First-principles data

1. Ga2SeTi6 [Fm-3m]: DFT-r2SCAN (remark: doubtful: the gap is so narrow that the bands may be inverted) harmonic mean of the directional hole effective masses 0.548 mₑ
2. C8H6N2O2S4 [P-1], pressurized to 1.5 GPa: r2SCAN+D3(BJ) harmonic mean of the directional hole effective masses 0.613 mₑ
3. CsH4RbZn [Cmcm]: DFT-PBEsol harmonic mean of the directional hole effective masses 0.881 mₑ, arithmetic mean of the Voigt and Reuss shear moduli 12.23 GPa, polycrystalline Young's modulus (Hill) 29.65 GPa, νH 0.213, longitudinal wave speed cL in a polycrystal 2.865 km s⁻¹
4. Na6PNbS8 [P-4m2]: DFT-r2SCAN (remark: doubtful) harmonic mean of the directional hole effective masses 7.931 mₑ
5. Al5As5InSb [P3m1]: DFT-PBEsol harmonic mean of the directional hole effective masses 0.242 mₑ
6. N4S3SeSr10 [P1], under biaxial strain of -3% in the (010) plane: r2SCAN+D3(BJ) harmonic mean of the directional hole effective masses 1.611 mₑ, total energy per atom referenced to zero strain 15.85 meV per atom, direction-averaged in-plane stress σip (positive for tension) -3.478 GPa
7. HI2K [R-3m]: DFT-r2SCAN harmonic mean of the directional hole effective masses 1.044 mₑ, c11 8.02 GPa, c12 6.24 GPa, c13 8.07 GPa, c33 20.17 GPa
8. SnHgZn2S4 [I-42m]: WC harmonic mean of the directional hole effective masses 1.282 mₑ
9. C6H6Br2N2O [P-1]: N12 (remark: doubtful) harmonic mean of the directional hole effective masses 4.776 mₑ
10. cubic BaO3Ti, pressurized to 16 GPa: optB88-vdW (remark: doubtful) harmonic mean of the directional hole effective masses 1.058 mₑ
11. AgCuO3P [Pc]: BEEF-vdW harmonic mean of the directional hole effective masses 1.976 mₑ
12. Ca3MgMo4O16 [C2]: DFT-PBEsol harmonic mean of the directional hole effective masses 3.016 mₑ
13. wurtzite InP [P63mc]: OFR2 harmonic mean of the directional hole effective masses 0.178 mₑ [experiment: InP (P63mc): hole mass 0.25 m_e (nanostructure, in the basal plane, magneto-photoluminescence up to 29 T)]
14. CoCsS2 [R3m]: DFT-PBEsol harmonic mean of the directional hole effective masses 1.799 mₑ, arithmetic mean of the Voigt and Reuss shear moduli 42.07 GPa, polycrystalline Young's modulus (Hill) 105.8 GPa, c11 145.4 GPa, c12 49.91 GPa
15. H8PbSr2 [C2/m]: optB88-vdW (remark: doubtful) harmonic mean of the directional hole effective masses 5.491 mₑ
16. C22H2F10O2Se3 [P-1]: HISS (remark: doubtful) harmonic mean of the directional hole effective masses 5.311 mₑ
17. AuKO8Se2 [P-1], in the unit cell of KAuS2O8: HLE16 harmonic mean of the directional hole effective masses 2.881 mₑ
18. F2Na4SrTe2 [P4/mmm], pressurized to 1 GPa: rev-vdW-DF2 (remark: doubtful: the gap is so narrow that the bands may be inverted) harmonic mean of the directional hole effective masses 1.004 mₑ
19. C18H12 [C2/c]: DFT (LDA) harmonic mean of the directional hole effective masses 1.999 mₑ
20. LiLa2FeO6 [R-3]: PBEsol+SOC (remark: not the ground state; doubtful) harmonic mean of the directional hole effective masses 1.390 mₑ
21. Cs2Na2Se4Zr [C222]: DFT-PBEsol harmonic mean of the directional hole effective masses 1.286 mₑ
22. HgPb2SSeTe [Cm]: optPBE-vdW harmonic mean of the directional hole effective masses 0.373 mₑ
23. O4WZn [C2/c]: rev-vdW-DF2 harmonic mean of the directional hole effective masses 1.291 mₑ
24. HfS4Sn [P-3m1]: rev-vdW-DF2 (remark: doubtful) harmonic mean of the directional hole effective masses 2.250 mₑ